When a sheet of GePH6F is calculated with HSE06@PBE, the computed direct gap Eg,dir is 5.994 eV.

We ran rev-vdW-DF2 on a 2D sheet of GeSb2Se4 (ε_biax = -0.8% in plane) and found that its computed direct gap Eg,dir is 0.451 eV.

Experimentally, WO3 (P21/c) has a smallest direct gap of 3.5 eV (direct optical gap, photoelectrochemical). When WO3 (space group Pm-3m) is calculated with GW (G0W0 from PBE), the computed direct gap Eg,dir is 2.057 eV.

When unstrained NbNaO3 (Pbcm) is measured, the smallest direct gap is 4.45 eV (295 K, spectroscopic ellipsometry). When tetragonal NbNaO3 (space group P4/mbm) (biaxial ε∥ = +1%, (110) plane) is calculated with HSE06@PBE, the computed direct gap Eg,dir is 3.717 eV.